Ga₂Cu₂Th [P4/nmm]; r²SCAN; modulus of rigidity 57 GPa; Young's modulus 147 GPa
(001)-oriented Bi₂TbO₄Cl surface [P4/mmm]; band alignment in G0W0 (on r²SCAN's bands) (remark: 4f levels left out); IP (G0W0) 7.97 eV; one-shot GW electron affinity at the most stable facet 5.14 eV
(112̄0)-oriented Mn₂Ti Laves phase surface; r²SCAN; E_surf 2.05 J/m^2
Al₂YSi₂ [P3̄m1]; r²SCAN; bulk modulus 83 GPa
GaCuBa₂ [R3m]; r²SCAN+rVV10; modulus of rigidity 5 GPa; Young's modulus 14 GPa
Cu11In9 [P2/m], (10-1) surface; r²SCAN; E_surf 1.03 J/m^2
TiZn₂O₄ [Imma]; r²SCAN; volume 10.8 Å³/atom [experiment: TiZn2O4 (P4322): volume = 10.81 Å³/atom (diffraction)]
(221)-oriented Cu₄CaP₂ surface [P4₂/mnm]; r²SCAN; E_surf 1.04 J/m^2